{"formula": "In3Ga5Se8", "sg": "Cm", "xc": "PET-OMAD-S+D3(BJ) (machine-learned potential)", "compression modulus [GPa]": 37}
{"formula": "SnNa4S4", "sg": "P-421c, tetragonal", "case": "(001) face, slab thickness = 14.0 Å", "xc": "SevenNet-l3i5+D3(BJ) (machine-learned potential)", "surface energy γ [J/m²]": 0.5}
{"formula": "GaSiGe2", "sg": "P1, triclinic", "case": "neutral Ge(i) defect, 32-atom supercell, elemental reference states", "xc": "PBE+D3(BJ)", "remark": "doubtful: it includes the strain energy of another functional's geometry", "formation energy E_f [eV]": 1.2}
{"formula": "SnWTeSe3", "sg": "C2/m, monoclinic", "xc": "r2SCAN", "remark": "doubtful: the cell and its end members may not have kept one structure", "energy of mixing ΔE_mix (reference states: WSnTe4 and WSnSe4, both in space group Imma) [meV per atom]": 0.591}
{"formula": "ThGeSe", "sg": "I4/mmm, tetragonal", "case": "neutral Ge(Se) defect, 30-atom supercell, elemental reference states", "xc": "r2SCAN", "formation energy E_f [eV]": 3.3}
{"formula": "Mo4S3Te5", "sg": "P3m1", "case": "Se substituting for Te (site 1 of 5), 1 in 15", "xc": "rev-vdW-DF2", "remark": "doubtful", "length of lattice vector c [Å]": 26.63}
{"formula": "SnZnCu2SSe3", "sg": "P1, triclinic", "xc": "PBEsol", "atomic volume [Å³/atom]": 22}
{"formula": "WMoN2", "sg": "P3m1", "case": "(11-20) surface, 4.3 Å film", "xc": "LDA", "workfunction [eV]": 3.9}
{"formula": "ordered Si0.5Sn0.5", "sg": "P3m1, trigonal", "case": "neutral V(Sn) defect (site 1 of 3), supercell size: 24 atoms", "xc": "SCAN", "remark": "doubtful", "net μ_spin per cell [μ_B]": 0.462, "maximum local spin moment [μ_B]": 0.146}
{"formula": "Ta2VMn3Sn2", "sg": "Amm2", "xc": "PBEsol", "calculated bandgap energy [eV]": 0.0}
{"formula": "Ni3Te2", "sg": "P21/m", "case": "(100) surface, 12.2 Å film", "xc": "WC", "density of states N(E) averaged over approximately E_F ± 0.2 eV [states/eV per atom]": 1.000}
{"formula": "VTaN2", "sg": "Cm, monoclinic", "case": "C(N) defect (site 2 of 6), x_C = 16.7%", "xc": "revPBE", "density of states N(E) averaged over approximately E_F ± 0.4 eV [states/eV per atom]": 0.183}
{"formula": "ordered Sn0.25Si0.25Ge0.5", "sg": "R3m, rhombohedral", "case": "(11-20) face, H-terminated 4.2 Å slab", "xc": "PBE", "slab thickness between the outermost non-H nuclei [Å]": 2.171, "d_min (non-H atoms only) [Å]": 2.410}
{"formula": "ZrSiO4", "sg": "C2", "case": "Ga substituting for Si, 16.7% Ga", "xc": "r2SCAN", "unit-cell parameter a [Å]": 9.915, "unit-cell parameter b [Å]": 4.133, "length of lattice vector c [Å]": 9.841, "average nearest-neighbor distance at the 4-coordinate dopant site [Å]": 1.851, "change in average atomic volume [%]": 2.826}
{"formula": "CoMoTi", "sg": "Ima2, orthorhombic", "xc": "PET-OMAD-S (machine-learned potential)", "atomic volume [Å³/atom]": 14}
{"formula": "Sn3Ge3SeS2Te3", "sg": "Cm, monoclinic", "case": "(010) face, slab thickness = 18.6 Å", "xc": "r2SCAN", "calculated smallest valence-to-conduction band gap at the same k-point [eV]": 0.803}
{"formula": "Nb6C2N", "sg": "P312", "xc": "optB88-vdW", "atomic volume [Å³/atom]": 14}
{"formula": "TaN", "sg": "I41md", "xc": "AM05", "atomic volume [Å³/atom]": 11, "expt.": "TaN (P6/mmm): volume 11.31 Å³/atom (diffraction)"}
{"formula": "ZrSe2", "sg": "P63/mmc", "case": "sheet, 1 layer", "xc": "PBE+D3(BJ)", "heat of formation [eV/atom]": -1.1}
{"formula": "ordered AlAs0.5Sb0.5", "sg": "P-4m2, tetragonal", "case": "(100) face, slab thickness = 19.1 Å", "xc": "revTPSS", "E_vac − E_VBM [eV]": 5.0}
{"formula": "wolframite-type WMgO4", "sg": "P2/c, monoclinic", "case": "(001) face, slab thickness = 7.4 Å", "xc": "PBEsol", "surface energy γ [J/m²]": 1.3}
{"formula": "CaF2", "sg": "Pnma", "xc": "HSEsol", "calculated bandgap energy [eV]": 9.9, "expt.": "CaF2 (Fm-3m): band gap 12.0 eV"}
{"formula": "RhCoAs", "sg": "Pnma", "case": "(010) surface, 3.8 Å film", "xc": "SevenNet-0 (machine-learned potential)", "surface energy γ [J/m²]": 1.5}
{"formula": "In3GaTe2Se2", "sg": "P3m1", "case": "Ge substituting for In (next to 1 In and 3 Te), 1 in 12", "xc": "LDA", "remark": "doubtful: the moment doesn't fit the electron count, so bands are partly filled on this k-mesh", "net μ_spin per cell [μ_B]": 0.662, "maximum local spin moment [μ_B]": 0.144}